{"compound": "Ti₃PdC₂", "space_group": "P6₃/mmc", "method": "r2SCAN meta-GGA", "volume [Å³ per atom]": 12.2}
{"compound": "Ag4O3", "space_group": "I41/amd", "method": "r2SCAN meta-GGA", "volume [Å³ per atom]": 16.1}
{"compound": "Ho₃TlN", "space_group": "Pm3̄m", "method": "r2SCAN meta-GGA", "volume [Å³ per atom]": 21.5}
{"compound": "BaPdAs₂", "space_group": "Cmcm", "method": "r2SCAN meta-GGA", "volume [Å³ per atom]": 23.6}
{"compound": "Pb2O(SO4)", "space_group": "C2/m", "experiment": "volume = 15.39 Å³/atom (diffraction)", "method": "r²SCAN0", "volume [Å³ per atom]": 15.6}
{"compound": "Sc₄Mg₅", "space_group": "I4/mmm", "method": "r2SCAN meta-GGA", "volume [Å³ per atom]": 23.6}
{"compound": "ScZrN", "space_group": "P6̄m2", "method": "r2SCAN meta-GGA", "volume [Å³ per atom]": 15.9}
{"compound": "Y₄ZrSi₃", "space_group": "P3̄1m", "method": "r2SCAN meta-GGA", "volume [Å³ per atom]": 23.5}
{"compound": "Ca₂CoTeO₆", "space_group": "P2₁/c", "method": "r²SCAN+U", "volume [Å³ per atom]": 11.8}
{"compound": "YCo2B2", "space_group": "I4/mmm", "experiment": "volume = 11.84 Å³/atom (diffraction)", "method": "r²SCAN+rVV10", "volume [Å³ per atom]": 11.6}
{"compound": "CuGa₃As₂Se₂", "space_group": "P4̄m2", "method": "r²SCANh", "volume [Å³ per atom]": 22.2}
{"compound": "Pt2Te3", "space_group": "R-3m", "experiment": "volume = 23.54 Å³/atom (diffraction)", "method": "rev-vdW-DF2", "volume [Å³ per atom]": 24.2}